Simulation summary

formula	space group	system	theory	remark	result	measured
Zr2TaB6	P6/mmm	-	SevenNet-0 (machine-learned potential)	-	min. optical phonon freq. at Γ (imag. as negative) 124.4 cm-1	-
AsAu3KNa2Sb	R3m, #160	-	PET-OMat-S+D3(BJ) (machine-learned potential)	-	enthalpy of formation -0.39 eV/atom	-
fluorite-type PtSn2	-	-1.2% biaxial strain in the (110) plane	DFT-r2SCAN	-	V/N 22.5 A^3/atom	unstrained PtSn2 (Fm-3m): volume 22.19 Å³/atom (diffraction)
CuLa2LiO2S2	P-4m2, #115	+0.8% biaxial strain in the (100) plane	evGW0@r2SCAN	-	calculated Eg^dir 3.573 eV	-
BiO5Ta	C2/c, #15	-	BLYP	-	electron band mass 1.40 m_e	-
Sb2Se5Sn	P1, #1	-	PET-OMAD-S+D3(BJ) (machine-learned potential)	-	min. optical phonon freq. at Γ (imag. as negative) 34.53 cm-1	-
GeNbSi3Ti	C2, #5	-	DFT-HSE06	-	near-Fermi-level density of states (DOS, window half-width ≈ 0.2 eV) 0.189 states/eV per atom	-
F2O6P2Te	P-3, #147	+1% biaxial strain in the (0001) plane	r2SCAN+D3(BJ)	-	energy difference ΔE with respect to the unstrained lattice 0.422 meV atom⁻¹; direction-averaged in-plane stress σip (positive for tension) 0.473 GPa	-
ordered Mo0.8W0.2	P-1, #2	-	PBEsol+DMFT	-	largest lasting magnetic moment of any d shell in the paramagnetic regime 0.066 μ_B; largest instantaneous d-shell magnetic moment 1.740 μ_B; m*/m_band 1.081	-
Heusler LuPd2Sn	-	+2.25% shear strain between [001] and [110]	DFT-r2SCAN	without LO-TO splitting	maximum zone-center phonon frequency (no LO-TO splitting) 145 cm-1	-
Pb3S4Sn	R-3m, #166	-	DFT-r2SCAN	without LO-TO splitting	maximum zone-center phonon frequency (no LO-TO splitting) 237 cm-1	-
Ga2Te5	I4/m	+2.25% uniaxial strain along [100]	DFT-PBEsol	-	energy difference ΔE with respect to the unstrained lattice 1.755 meV atom⁻¹; uniaxial stress (tension positive) 0.958 GPa	-